Simulation summary

DFT (PBEsol) run on Hf3S5Se, two-dimensional crystal (remark: without LO-TO splitting) finished: ω_max(Γ) = 319 1/cm
MEAM (force field) run on alpha-titanium (space group P63/mmc, hexagonal), P = 4 GPa finished: V/N = 17 Å³ per atom; vs measured: Ti (P63/mmc) at ambient pressure: volume 17.66 Å³/atom (diffraction)
DFT (PBEsol) run on ordered CaMg0.5Zn1.5O3 (space group R3, rhombohedral), (0001) biaxial strain, ε = -2% finished: computed electronic band gap = 1.7 eV
DFT (PBE) run on Pb2BiNbO6 (space group Amm2, orthorhombic) finished: ΔH_f = -1.6 eV atom⁻¹
PBE+U run on CdMnZnS3 (space group Imm2, orthorhombic) finished: computed electronic band gap = 2.2 eV
PET-OMAD-S+D3(BJ) (machine-learned potential) run on BiSbSeTe2 (space group R3m, rhombohedral), (0001) biaxial strain, ε = +0.75% finished: energy relative to the unstrained structure = 0.505 meV atom⁻¹, average in-plane stress (tensile positive) = 0.384 GPa
DFT (PBEsol) run on Ti2CSn MAX phase, (0001) biaxial strain, ε = -0.8% finished: V/N = 14 Å³ per atom
DFT (PBE) run on ilmenite-type NaNbO3 (space group R-3), -1% uniaxial strain along [11-20] finished: mean transverse strain ε_trans = 0.320 %
HSE06 hybrid DFT run on Ru2WVO8 (space group Cmmm, orthorhombic), at the lattice parameters of Hf2WVO8 (remark: doubtful) finished: maximum spin magnetic moment on a single atom = 1.825 μB
DFT (PBEsol) run on kappa-carbide AlCo3C (remark: doubtful) finished: DOS near E_F (about ±0.2 eV) = 0.530 states/eV per atom
HSE06 hybrid DFT run on InAlN2 (space group P3m1) finished: computed electronic band gap = 2.1 eV; vs measured: Al0.5In0.5N (alloy, wurtzite, P63mc): optical gap 2.56 eV (film, sputtered on sapphire, degenerate n-type 10^20-10^21 cm-3, Burstein-Moss shifted)
rigid-ion Morse (force field) run on ordered ZnSn0.5Ge0.5O3 (space group R3, rhombohedral) finished: compression modulus = 210 GPa
PET-MAD-S 1.6 (machine-learned potential) run on β-germanium nitride (space group P63/m, hexagonal) finished: ΔH_f = -0.2 eV atom⁻¹; vs measured: Ge3N4 (phase not stated): formation enthalpy -15.7 kcal/mol, or -0.0973 eV/atom (298 K)
DFT (PBEsol) run on MgCdTe2 (space group P-4m2) finished: ΔH_f = -0.6 eV atom⁻¹
DFT (PBEsol) run on low kalsilite (KAlSiO4) finished: static ε_r = 7
DFT (PBEsol) run on lithium trisulfide (Li2S3) (space group Cmc21, orthorhombic) finished: static ε_r = 11